First-principles data

[DD-RSH-CAM] B1 potassium fluoride, -0.8% (111) biaxial strain: calculated Eg = 12.52 eV [measured: unstrained KF (NaCl structure, Fm-3m): band gap = 10.72 eV]
[DFT-HSE06] Ta4CuGa (I422): calculated Eg = 0.00 eV
[GW (G0W0 from PBEsol)] tetragonal scheelite bismuth vanadate (I4_1/a), -2% (001) biaxial strain: calculated Eg = 3.58 eV
[DFT-HSE06] GaAl2As3 (Cmc21): calculated Eg = 2.06 eV
[DFT-HSE06] Ni2Cu3 (P-3m1): calculated Eg = 0.00 eV
[SOGGA] gallium telluride (R3m), same cell size and shape as GaSe: calculated Eg = 0.00 eV [measured: unstrained GaTe (layered, C2/m): band gap = 1.8 eV (0 K)]
[SCAN+rVV10] SeP2O6F2 (P-3): calculated Eg = 4.10 eV
[evGW0@r2SCAN] TaMnCoAl (F-43m), under 1.5 GPa: calculated Eg = 0.26 eV
[DFT-HSE06] TiNbNi2Zn2 (P-3m1), under 10 GPa: calculated Eg = 0.00 eV
[DFT-HSE06] calcium sulfide (P6_3/mmc), uniaxial [11-20] strain of -1%: calculated Eg = 3.60 eV [measured: unstrained CaS (Fm-3m): band gap = 4.4 eV (indirect)]
[DFT-HSE06] Tl3In2Cl2Br3 (Cm): calculated Eg = 2.54 eV
[LDA (VWN)] LaAgMgCd4 (P4/mmm): calculated Eg = 0.00 eV
[DFT-HSE06] FeSi-type RuGe: calculated Eg = 0.62 eV [measured: band gap = 0.15 eV (B20 cubic, ceramic, electrical resistivity)]
[DFT-PBEsol] Ga2AlP2As (P-3m1), under 3 GPa: calculated Eg = 0.00 eV
[DD-RSH-CAM] AuSeBr (P-1): calculated Eg = 1.08 eV
[DFT-r2SCAN] tantalum pentoxide (Cmmm): calculated Eg = 2.69 eV [measured: Ta2O5 (phase not stated): band gap = 4.0 eV (approximate)]
[HSE06+D3(BJ)] Zr4S2Se5Te (P3m1): calculated Eg = 0.00 eV
[DFT-HSE06] fergusonite lutetium niobate (C2/c): calculated Eg = 5.23 eV
[DFT (LDA)] SrAuZn3 (Fmm2): calculated Eg = 0.00 eV
[DFT-HSE06] Sc2TiGa (P4/mmm), on the lattice of Sc2HfGa: calculated Eg = 0.00 eV
[HSE06+D3(BJ)] Y3H3I2ClBr3 (Cm), same cell size and shape as Ac3H3I2ClBr3: calculated Eg = 4.20 eV
[RS-DDH] ordered InTeBr0.5I0.5 (Cm): calculated Eg = 2.42 eV
[HSE12s+SOC] ordered Mg0.375Cd0.625S (R3m): calculated Eg = 2.70 eV
[DD-r2SCANH] LiLuTe2 (P3m1): calculated Eg = 2.25 eV
[DFT-PBEsol] ordered BeZnTe0.5S1.5 (Cm): calculated Eg = 1.97 eV
[r2SCAN0] BeHg2STe2 (P6_3mc): calculated Eg = 0.70 eV
[GW (G0W0 from r2SCAN)] ordered BaSrTiTe3.5Se0.5 (P1): calculated Eg = 2.38 eV
[CAM-B3LYP] CsRb3AuICl2 (Pm): calculated Eg = 6.23 eV
[DFT-HSE06] vanadium pentoxide (C2/m): calculated Eg = 2.36 eV [measured: V2O5 (Pmmn): band gap = 2.34 eV]
[DFT-PBEsol] ScAl2N3 (Immm): calculated Eg = 1.31 eV
[DFT-r2SCAN] ordered In1.5Ga0.5S1.5Se1.5 (R3) (remark: doubtful: the gap is so narrow that the bands may be crossed or inverted): calculated Eg = 0.05 eV
[r2SCAN+D4] Na2Cd2F4BrCl (I4mm): calculated Eg = 3.43 eV